Simulation summary

When alpha-GeTe (uniaxial [0001] strain of -1.2%) is calculated with PBEsol (remark: without LO-TO splitting), the highest phonon wavenumber at q = 0 (without LO–TO splitting) is 118 1/cm. Measurements on unstrained GeTe (rhombohedral, R3m) find a highest zone-centre phonon of 122 cm⁻¹ (A1 mode, Raman).
We ran PBE on Nb3B4 (Immm) and found that its cell parameter a is 3.148 Å, its cell parameter along the b axis is 3.307 Å, its c is 14.12 Å, its theoretical density is 7.276 g/cm3, its ⟨d_NN⟩ is 2.074 Å and its shortest Nb–neighbor distance in the first coordination shell is 2.374 Å. In experiments on Nb3B4 (Immm), a = 3.137, b = 3.305, c = 14.82 Å (diffraction, on the paper's own axes) and the density is 7.33 g/cm³ (D7b, orthorhombic).